According to PET-MAD-S 1.6 (machine-learned potential), YSc5N6 in P2/m has a volume of 11.8 Å³ per atom.

According to PBE+D3(BJ), In2SbBi in P4mm has a volume of 28.5 Å³ per atom.

According to r2SCAN meta-GGA, CoNiSi₄ in P4/mmm has a volume of 12.6 Å³ per atom.

At the GGA-PBE level, NaTaS₃ in Pm3̄m shows a volume of 22.5 Å³ per atom.

According to MACE-MPA-0 (machine-learned potential), CoAg in R3̄m has a volume of 14.6 Å³ per atom.

At the PBE+D3 level, Mg₂AsBr in R3̄m shows a volume of 22.9 Å³ per atom.

At the PBE+D3(BJ) level, BiSb3STe3Se2 in Cm shows a volume of 29.2 Å³ per atom.

According to GGA-PBEsol, Ta₂CN in P3m1 has a volume of 13.3 Å³ per atom.

At the PBEsol+D3 level, ordered GaTe₀.₅Se₀.₅ in R3m shows a volume of 26.9 Å³ per atom.

At the DFT-LDA level, In2SbP in P-4m2 shows a volume of 28.9 Å³ per atom.

At the GFN1-xTB (tight binding) level, ordered AlAs₀.₅P₀.₅ in Pmc2₁ shows a volume of 21.4 Å³ per atom.

According to PBE+D3(BJ), 1T-SnS₂ has a volume of 22.5 Å³ per atom.

At the PET-OMAD-S+D3(BJ) (machine-learned potential) level, BaNCSCl in P2₁/m shows a volume of 21.6 Å³ per atom. When it is measured, the volume is 23.32 Å³/atom (diffraction).

According to PET-OMat-S (machine-learned potential), MnZnSe₂ in P3m1 has a volume of 24.8 Å³ per atom.

At the GGA-PBEsol level, ordered Ta₁.₅Nb₀.₅CN in I4/mmm shows a volume of 10.7 Å³ per atom.

According to GGA-PBE, CrNiTe₂ in P3̄m1 has a volume of 20.1 Å³ per atom.